Q: What does PBEsol give for hafnium titanium zirconium oxide (HfTiZr₂O₂) (space group Pm)?
A: The theoretical energy band gap is 0.00 eV.

Task: estimate the r2SCAN result for the (0001) surface of Ba-Pb compound BaPb₃ (space group R-3m) (thickness t = 22.9 Å).
Answer: theoretical energy band gap 0.00 eV
In the lab, bulk BaPb3 (R-3m) shows a band gap of 0 eV (a metal, no gap).

Task: estimate the r2SCAN result for niobium germanide (Nb₁₀Ge₇) (space group P-31m).
Answer: theoretical energy band gap 0.00 eV

Task: estimate the HSE06 result for tantalum molybdenum silicide (TaMoSi) (space group P-62m).
Answer: theoretical energy band gap 0.00 eV

Task: estimate the PBEsol result for the (10-10) surface of AcOH (space group R-3m) (thickness t = 3.6 Å).
Answer: theoretical energy band gap 2.73 eV

Q: What does HSE06 give for a (010) slab of Ir-Rh-In compound IrRh₂In₃ (slab thickness ca. 13 Å, Miller indices {110} referred to the underlying cubic lattice)?
A: The theoretical energy band gap is 0.00 eV.

Q: What does MS2 give for the (010) surface of Ga₂AlPAs₂ (space group Imm2) (thickness t = 11.9 Å)?
A: The theoretical energy band gap is 1.14 eV.

Q: What does LDA give for the (010) surface of Sc2S3 (space group Fddd) (7.7 Å film)?
A: The theoretical energy band gap is 1.04 eV.
Experiment gives bulk Sc2S3 (Fddd) a band gap of 2.8 eV.